DFT-PBEsol run on TiSnTe (P4/nmm) (remark: doubtful) finished: resistivity from phonons at 300 K (in the basal plane) = 35.23 μΩ cm, resistivity from phonons at 300 K (along c) = 260.2 μΩ cm, electron-phonon coupling constant λ = 0.141, electrons' mean free path at 300 K = 7.481 nm
DFT-PBEsol run on PbTiO3 (R3m) finished: static permittivity = 214 [experiment: PbTiO3 (tetragonal perovskite, P4mm): static permittivity 200 (298 K)]
r2SCAN+D3(BJ) run on SiO2 (silica) (C2221), uniaxially strained by +1.5% along [001] finished: calculated smallest direct gap = 6.383 eV [experiment: unstrained SiO2 (P42/mnm): optical gap 8.75 eV (single crystal, 290 K, optical absorption threshold)]
PBE0@PBE run on LuTlS2 (R-3m), at the lattice parameters of LuTlSe2 finished: calculated band gap = 2.5 eV
vdW-DF3-opt2 run on KAs4O6Br (P6/mmm) finished: volume = 18 Å³ per atom [experiment: volume 17.86 Å³/atom (diffraction)]
PBEsol+U run on ScCoZn (Imma) finished: density of states within about 0.2 eV of the Fermi level = 0.697 states/eV per atom
DFT-PBEsol run on NiCu2Sn (Amm2) finished: resistivity at 300 K = 10 μΩ cm
optPBE-vdW run on WMoIrCo (Pmmm) (remark: without LO-TO splitting) finished: top optical phonon = 214 cm⁻¹
hybrid DFT (HSE06) run on WCu3 (Pm-3m), at the lattice parameters of WRu3 (remark: without LO-TO splitting) finished: top optical phonon = 176 cm⁻¹
DFT-PBEsol run on RbSe (Immm) finished: energy of formation = -0.9 eV per atom
DFT-PBEsol run on KScSe2 (R3m) finished: calculated band gap = 1.3 eV
hybrid DFT (HSE06) run on ScTiRu (P-62m) finished: volume = 18 Å³ per atom
DFT-PBEsol run on WNbSi4 (P4/nmm) finished: lowest optical phonon at the zone centre (negative if imaginary) = 100.3 cm⁻¹, resistivity from phonons at 300 K (in the basal plane) = 12.28 μΩ cm, resistivity from phonons at 300 K (along c) = 63.13 μΩ cm, electron-phonon coupling constant λ = 0.192, electrons' mean free path at 300 K = 14.35 nm
DFT (r2SCAN) run on Hf2Pd2LiAg (Amm2) finished: lowest optical phonon at the zone centre (negative if imaginary) = 28.05 cm⁻¹
OFR2 run on YRhC2 (Amm2), uniaxially strained by +1% along [010] finished: volume = 13 Å³ per atom
OFR2 run on CaO (quicklime) (Cmcm) finished: calculated band gap = 3.5 eV [experiment: CaO (NaCl type, Fm-3m): band gap 7.0 eV (approximate value)]